Simulation summary

When ZrZn (Pm-3m) is calculated with DFT-LDA, the mean density of states in a window of roughly ±0.2 eV centred on E<sub>F</sub> is 0.286 states/eV per atom and the mean Fermi velocity ⟨v<sub>F</sub>⟩ is 3.374 10⁵ m/s.

In the lab, NaTaO3 (Pnma) shows a volume of 12.54 Å³/atom (diffraction). When NaTaO<sub>3</sub> (R-3) is calculated with SevenNet-l3i5 (machine-learned potential), the volume per atom is 13.3 A^3/atom.

We ran DFT (PBE) on ordered Cd<sub>0.25</sub>Mg<sub>0.25</sub>Zn<sub>0.5</sub>Se (P-42m) and found that its effective mass of electrons is 0.11 m0.

When TiPdGe (P4/nmm) is calculated with PET-OMat-S (machine-learned potential), the formation energy per atom is -0.45 eV per atom.

When ordered In<sub>0.25</sub>Al<sub>0.5</sub>Ga<sub>0.25</sub>P<sub>0.25</sub>As<sub>0.75</sub> (Pm) (+1% biaxial strain in the (001) plane) is calculated with RPBE (remark: doubtful), the effective mass of electrons is 0.10 m0.

We ran DFT (PBEsol) on Nb<sub>3</sub>Sn (Pm-3m) (+3.6% shear strain between [001] and [110]) and found that its mean density of states in a window of roughly ±0.2 eV centred on E<sub>F</sub> is 0.988 states/eV per atom, its strain energy E<sub>s</sub> is 6.414 meV per atom and its tangential stress is 3.125 GPa.

When ordered Ga<sub>0.5</sub>Al<sub>0.5</sub>N (Cm) (-1.2% biaxial strain in the (100) plane) is calculated with HSE06@PBE, the computed lowest direct bandgap is 4.222 eV.

We ran r2SCAN meta-GGA on A15 Mo<sub>3</sub>Ga (+1.5% uniaxial strain along [001]) and found that its D<sub>calc</sub> is 9.757 g/cc, its mean nearest-neighbor separation is 2.545 angstrom, its minimum first-shell coordination distance d<sub>min</sub> of Mo is 2.458 angstrom, its longest Mo–X distance (X = first-shell neighbor) is 3.055 angstrom and its avg. transverse strain ε<sub>T</sub> is -0.343 %.